crystal; symmetry; system; measured; theory; remark; result
trigonal Cs₆Te₂SeS; P3; -; -; PET-MAD-S 1.6 (machine-learned potential); -; energy of formation -1.23 eV per atom
tetragonal CaCo₂SiSn; I4mm; -; -; DFT (r2SCAN); -; lowest optical phonon at the zone centre (negative if imaginary) 147.5 cm⁻¹
2H delafossite silver aluminium oxide; -; (112̄0) in-plane biaxial strain of -1.5%; unstrained AgAlO2 (P63/mmc): volume = 11.09 Å³/atom (diffraction); r2SCAN+D3(BJ); -; volume 10.6 Å³ per atom
tetragonal Zn₂Ru₂CaB; P4/mmm; -; -; vdW-DF-cx; -; density of states within about 0.2 eV of the Fermi level 0.670 states/eV per atom
rhombohedral RuNa₂Br₆; R3̄; -; -; OFR2; doubtful: it includes the strain energy of another functional's geometry; energy of formation -1.06 eV per atom
tetragonal ZnAg₂SiO₄; I4̄; -; ZnAg2SiO4 (Pc): volume = 12.98 Å³/atom (diffraction); DFT (PBEsol); -; volume 12.8 Å³ per atom
orthorhombic AlB₄P₄Sb; Imm2; -; -; DFT (r2SCAN); -; energy of formation -0.18 eV per atom
triclinic Cd₂Ca₃Ba₅; P1; -; -; optB88-vdW; doubtful: it includes the strain energy of another functional's geometry; energy of formation -0.12 eV per atom
cubic CoVSi; F4̄3m; -; -; DFT (r2SCAN); -; "lattice constant a 5.381 Å; density 5.880 g/cm³; mean distance to the nearest neighbour 2.330 Å; shortest distance from Co to its first shell of neighbours 2.330 Å; longest distance from Co to its first shell of neighbours 2.330 Å"
tetragonal SnIn₂Se; I4̄2d; -; -; DFT (PBEsol); without LO-TO splitting; top optical phonon 190 cm⁻¹
zinc-blende ZnSe; F-43m; -; thermal conductivity = 19 W/(m K) (sphalerite); DFT (PBEsol); -; "mean lattice thermal conductivity at 300 K 20.15 W/(m K); mean lattice thermal conductivity at 300 K with a single isotope of each element 21.21 W/(m K)"
tetragonal AlIn₂Lu; P4/mmm; -; -; rVV10; doubtful; mean Fermi velocity 7.148 10⁵ m/s